Within vdW-DF2, B2 RuGa [Pm-3m] is found to have a lattice constant a of 3.115 Å. Measurements on it find a = 3.01 Å (CsCl type). 312 MAX phase Ti3GeC2 was studied in vdW-DF-cx, where its lattice constant a equals 3.073 Å and its lattice constant c equals 17.713 Å. In experiments on Ti3GeC2 (P63/mmc), a = 3.07, c = 17.76 Å. CrS [C2/c] was studied in PBE0, where its lattice constant a equals 3.941 Å, its lattice constant b equals 5.895 Å, its lattice constant c equals 6.197 Å and its cell angle β equals 104.02 degrees. wurtzite-derived Zn2PN3 was studied in rev-vdW-DF2, where its lattice constant a equals 9.352 Å, its lattice constant b equals 5.467 Å and its lattice constant c equals 4.969 Å. Measurements on it find a = 9.418, b = 5.44, c = 4.948 Å (powder X-ray diffraction, on the paper's own axes). Within revPBE+D3, Na2W2O7 [Cmce] (remark: D3 may have made this false) is found to have a lattice constant a of 7.267 Å, a lattice constant b of 12.047 Å and a lattice constant c of 14.789 Å. Experiment gives it a = 7.216, b = 11.899, c = 14.716 Å (diffraction, on the paper's own axes). BaSn2S5 [Pccn] was studied in AM05, where its lattice constant a equals 6.671 Å, its lattice constant b equals 10.697 Å and its lattice constant c equals 11.460 Å. As measured, it has a = 6.674, b = 10.607, c = 11.394 Å (293 K, diffraction, on the paper's own axes). anatase TiO2 was studied in r2SCAN+D4, where its lattice constant a equals 3.771 Å and its lattice constant c equals 9.553 Å. When it is measured, a = 3.785, c = 9.513 Å (anatase, powder, diffraction database). Hg3AsS4Br [P63mc] was studied in DFT (PBE), where its lattice constant a equals 7.562 Å and its lattice constant c equals 10.272 Å. Experiment gives it a = 7.43, c = 9.364 Å (hexagonal). Within r2SCAN+rVV10, YBCO (Ba2YCu3O7) is found to have a lattice constant a of 3.809 Å, a lattice constant b of 3.859 Å and a lattice constant c of 11.550 Å. In the lab, it shows a = 3.82, b = 3.88, c = 11.662 Å (diffraction, on the paper's own axes). wurtzite GaN [P63mc] was studied in PBE+D3, where its lattice constant a equals 3.196 Å and its lattice constant c equals 5.208 Å. Measurements on it find a = 3.189, c = 5.186 Å (hexagonal). KCu4AsS4 [P21] was studied in revPBE+D3, where its lattice constant a equals 6.398 Å, its lattice constant b equals 6.203 Å, its lattice constant c equals 9.366 Å and its cell angle β equals 101.81 degrees. Cu3CdTi4O12 [Im-3] was studied in DFT (PBE), where its lattice constant a equals 7.453 Å. In the lab, it shows a = 7.39 Å (diffraction).